r2SCAN+rVV10 run on P63/mmc Zr(0001) on Fm-3m ScAs(100) finished: ideal work of separation = 2.69 J/m^2, minimum atom–atom distance between film and substrate = 2.81 Å, contact potential difference Φ(Zr) − Φ(ScAs) = 0.0572 eV
r2SCAN+rVV10 with HSE06 band edges run on P-3m1 Ge2Sb2Te5(0001) covered by I4/mmm Sr4As2O(101) finished: VBM of Sr4As2O relative to Ge2Sb2Te5 = -0.112 eV, CBM of Sr4As2O relative to Ge2Sb2Te5 = 1.30 eV
r²SCAN run on zircon-type ScAsO4 in I41/amd finished: computed band-gap energy = 4.70 eV
r2SCAN+rVV10 with HSE06 band edges run on R-3m YOF(0001) covered by P41212 TeO2(101), coincidence cell 3 finished: VBM of TeO2 relative to YOF = 0.614 eV, CBM of TeO2 relative to YOF = -1.92 eV
r2SCAN+rVV10 run on P63/mmc Mg3BN3(10-10) on Pnma MoO3(100) finished: ideal work of separation = 0.740 J/m^2, minimum atom–atom distance between film and substrate = 2.04 Å, interface dipole = -2.37 eV
r2SCAN+rVV10 run on Pm-3m ZrRu(110)/I4/mmm In(001), coincidence cell 4 finished: ideal work of separation = 2.52 J/m^2, minimum atom–atom distance between film and substrate = 2.74 Å, contact potential difference Φ(ZrRu) − Φ(In) = 0.255 eV
HSE06 with spin–orbit coupling run on Ge–GaAs0.375P0.375Sb0.25 heterointerface, (110) orientation, at the in-plane lattice constant of GaAs finished: VBM of Ge relative to GaAs0.375P0.375Sb0.25 = 0.378 eV, computed band gap Eg of Ge = 0.711 eV, computed band gap Eg of GaAs0.375P0.375Sb0.25 = 1.33 eV
r²SCAN run on C40 TaSi2 in P6422 finished: rigidity modulus = 157 GPa, modulus of elasticity in tension = 371 GPa [observed: shear modulus = 151 GPa (295 K, resonant ultrasound spectroscopy), Young's modulus = 359 GPa (295 K, resonant ultrasound spectroscopy)]
r2SCAN+rVV10 run on Pt3Sn(111)–SnO2-terminated cubic perovskite-type BaSnO3(001) interface (remark: this method failed a lab check: a work of adhesion's change between two substrates) finished: ideal work of separation = 1.64 J/m^2, work of adhesion (lesser of the work of separation and twice the metal surface energy) = 1.64 J/m^2, equilibrium wetting angle θeq = 92.4 deg
r2SCAN+rVV10 with HSE06 band edges run on P-3m1 Ti2O(10-10)/P213 RuSi(100) interface (remark: this method failed a lab check: a barrier's change between two metals on one substrate) finished: Ec − EF at the interface = 0.427 eV, EF − Ev at the interface = 0.269 eV
r2SCAN+rVV10 with HSE06 band edges run on R-3m Bi2Se3(0001) covered by Fm-3m SrF2(111) finished: VBM of SrF2 relative to Bi2Se3 = -3.21 eV, CBM of SrF2 relative to Bi2Se3 = 5.64 eV
r2SCAN+rVV10 run on Fm-3m SrS(100)/P21/c As2Se3(010) finished: ideal work of separation = 0.357 J/m^2, minimum atom–atom distance between film and substrate = 3.03 Å, interface dipole = -0.445 eV